Task: estimate the vdW-DF-cx result for RuCo3NiSi10 (Cm).
Answer: theoretical energy band gap 0.0 eV

Task: estimate the PBEsol result for Cd₆Se₅Te (R3) (+3% [0001] uniaxial strain).
Answer: a 7.469 angstrom, unit cell dimension c 21.98 angstrom, crystal density 5.613 g/cc, avg. NN distance r_NN 2.658 angstrom, shortest Te–X distance (X in the first shell) 2.789 angstrom and maximum first-shell bond length around tellurium 2.808 angstrom

Task: estimate the PET-OMat-S (machine-learned potential) result for Ti₃CN₂ (P2₁/m) (-3% (001) biaxial strain).
Answer: atomic volume 9 Å3/atom

Q: What does CHGNet 0.3.0 (machine-learned potential) give for Ga₂S₃ (R3̄c) (+2.4% (0001) biaxial strain)?
A: The atomic volume is 20 Å3/atom.
Experimentally, unstrained Ga2S3 (Cc) has a volume of 21.34 Å³/atom (294 K, diffraction).

Q: What does HSE06@PBE give for Li2GaAlO4 (C2/m) (+3% biaxial strain in the (010) plane)?
A: The theoretical energy band gap is 6.0 eV.

Q: What does r²SCAN+rVV10 give for GaAl2N3 (P63mc) (remark: doubtful: it includes the strain energy of another functional's geometry)?
A: The energy difference ΔE with respect to the P3m1 arrangement having 17% dissimilar-atom pairs is 0.806 meV/atom.

Task: estimate the Tersoff (force field) result for Ge₅Si (Imm2) ((001)-plane biaxial strain: +1.5%, cell clamped out of plane).
Answer: E_strain 5.671 meV/atom and mean in-plane normal stress in the tension-positive convention 2.645 GPa

Task: estimate the PW91 result for ZnTe (-3% (110) biaxial strain).
Answer: theoretical energy band gap 1.0 eV
When unstrained ZnTe (F-43m) is measured, the band gap is 2.39 eV (2 K).

Task: estimate the PBEsol result for FeCoNi (I4mm).
Answer: magnetic moment 1.6 Bohr magnetons per atom
When Fe0.3333Co0.3333Ni0.3333 (alloy, Fm-3m) is measured, the saturation moment per atom is 1.7 μB (5 K, SQUID magnetometry).

Q: What does PBE give for Ga₄Al₄NP₇ (Cm) (+2.4% [001]/[010] shear strain)?
A: The avg. NN distance r_NN is 2.258 angstrom, the shortest P–X distance (X in the first shell) is 2.339 angstrom and the maximum first-shell bond length around phosphorus is 2.473 angstrom.

Q: What does HSEsol give for TiGe₃O₈ (C2/m) (at the lattice parameters of SnGe₃O₈)?
A: The theoretical E_g (direct) is 3.341 eV.

Q: What does MACE-MPA-0 (machine-learned potential) give for AgZn (P4/mmm)?
A: The total energy with respect to the CsCl structure type is 0.00 meV/atom.